GdZnAsO (space group P4/nmm, No. 129)
functional: LDA+U+SOC
computed band gap: 0.79 eV

LaPdAl (space group Pnma, No. 62)
functional: r2SCAN meta-GGA
enthalpy of formation: -0.85 eV atom⁻¹

MgCdZn4Te6 (space group P3m1, No. 156)
functional: DFT-LDA
mean atomic volume: 29.5 Å³/atom

CaIrRhO6 (space group P-31m)
functional: HSE06 hybrid DFT
largest on-site spin moment: 1.111 μB

Ta6W5Co (space group Immm, No. 71)
functional: HISS
mean atomic volume: 16.3 Å³/atom

K2TiBr6 (space group I4/m, No. 87)
functional: HSE06 hybrid DFT
enthalpy of formation: -1.66 eV atom⁻¹
experimental value: K2TiBr6 (phase not stated): formation enthalpy -1493 kJ/mol

Au2NiSn (space group P4/nmm, No. 129)
functional: DFT (PBEsol)
bulk modulus B_0: 145 GPa

C10H24Cu2N4O8 (space group P-1, No. 2), at a pressure of 8 GPa
functional: HSE12s
remark: not the ground state
largest on-site spin moment: 0.786 μB

Sr3CoC3P2N (space group Pm, No. 6)
functional: HSE06 hybrid DFT
m_e*: 1.83 m_e

Y2Mo2O7 (space group Fd-3m), +1% biaxial strain in the (001) plane
functional: r2SCAN meta-GGA
mean atomic volume: 12.5 Å³/atom
experimental value: unstrained Y2Mo2O7 (Fd-3m): volume 12.17 Å³/atom (diffraction)

CuAu2Sn4 (space group R-3m, No. 166)
functional: DFT (PBEsol)
enthalpy of formation: -0.14 eV atom⁻¹

Co2Fe2Ni3 (space group Cm, No. 8)
functional: DFT (PBEsol)
magnetic moment per atom: 1.46 μB per atom

Au7In2Ga2 (space group C2/m, No. 12), under biaxial strain of -1% in the (001) plane
functional: PET-OMAD-S (machine-learned potential)
mean atomic volume: 19.2 Å³/atom

MgCdGe (space group F-43m, No. 216), +2.25% uniaxial deformation along [111]
functional: DFT-LDA
energy difference ΔE with respect to the unstrained lattice: 2.027 meV/atom
uniaxial tensile stress (negative in compression): 1.469 GPa

Pb7S5Se2 (space group R-3m)
functional: r2SCAN meta-GGA
mean atomic volume: 27.4 Å³/atom

Ca8Co (space group Fm-3m, No. 225)
functional: GAM
remark: doubtful
DOS near E_F (about ±0.2 eV): 0.924 states/eV per atom

Mg2ZrCrN4 (space group P2/m, No. 10)
functional: r2SCAN meta-GGA
magnetic moment per atom: 0.25 μB per atom

Mo3Cu (space group Pm-3n)
functional: DFT (PBEsol)
DOS near E_F (about ±0.2 eV): 0.774 states/eV per atom

Mn4CoPtNi4 (space group P4/m, No. 83), under biaxial strain of +2% in the (001) plane
functional: PBEsol+DMFT
remark: not the ground state
maximum dynamically screened moment of a d shell in the paramagnetic state: 3.452 μB
highest instantaneous on-site magnetic moment of the d electrons: 3.631 μB

Fe7Pd9 (space group I4/mmm, No. 139), under biaxial strain of -0.5% in the (110) plane
functional: DFT (PBEsol)
remark: not the ground state
a: 7.729 Å
c-axis length: 7.154 Å
mass density: 10.48 g/cm^3
average nearest-neighbor distance: 2.589 Å
minimum first-shell coordination distance d_min of Pd: 2.569 Å
maximum distance from Pd to its first-shell neighbors: 2.783 Å

Mg2Zn2SeTe3 (space group P-4m2, No. 115)
functional: DFT (PBEsol)
extinction coefficient at 193 nm: 2.296

C26H12Br4GaS14 (space group P21/m), +0.8% biaxial strain in the (001) plane
functional: r2SCAN+D3(BJ)
mean atomic volume: 16.0 Å³/atom
experimental value: unstrained C26H12Br4GaS14 (P21/m): volume 16.26 Å³/atom (298 K, diffraction)

Nb5C4N (space group R-3m, No. 166), at a pressure of 10 GPa
functional: SG4
DOS near E_F (about ±0.2 eV): 0.360 states/eV per atom

InGa6N7 (space group R3, No. 146)
functional: HSE06 hybrid DFT
m_e*: 0.17 m_e

SnSi6C3Ge4 (space group Cm), +1.5% uniaxial strain along [100]
functional: DFT-LDA
computed band gap: 0.00 eV

HfPdMnGa (space group F-43m, No. 216)
functional: r2SCAN meta-GGA
enthalpy of formation: -0.29 eV atom⁻¹

Au2B2S2TeSe (space group C2, No. 5)
functional: MACE-MPA-0 (machine-learned potential)
bulk modulus B_0: 66 GPa

Sc2SbO2 (space group I4/mmm, No. 139)
functional: SevenNet-l3i5 (machine-learned potential)
stiffness matrix element C11: 120.4 GPa
stiffness matrix element C12: 87.50 GPa
stiffness matrix element C13: 21.53 GPa
stiffness matrix element C33: 75.23 GPa
stiffness matrix element C44: -7.66 GPa

C2H10N2O5 (space group P21212), at 2 GPa
functional: PET-MAD-S 1.6+D3(BJ) (machine-learned potential)
mean atomic volume: 7.3 Å³/atom
experimental value: C2H10N2O5 (P21212) at ambient pressure: volume 8.30 Å³/atom (diffraction)

ZnAl2HfN4 (space group I-42m, No. 121)
functional: HSE06 hybrid DFT
mean atomic volume: 11.8 Å³/atom

MnP-type NiGe, -1% uniaxial deformation along [001]
functional: r2SCAN meta-GGA
mean atomic volume: 13.2 Å³/atom
experimental value: unstrained NiGe (Pnma): volume 13.40 Å³/atom (diffraction)

ScHfIrCo (space group F-43m, No. 216), under biaxial strain of -1% in the (110) plane
functional: vdW-DF
computed band gap: 0.00 eV